CsTbP4O12 (P21): theory against experiment

Volume
- calculated, DFT (r2SCAN): 15.24 Å³/atom
- expt.: 15.16 Å³/atom (diffraction)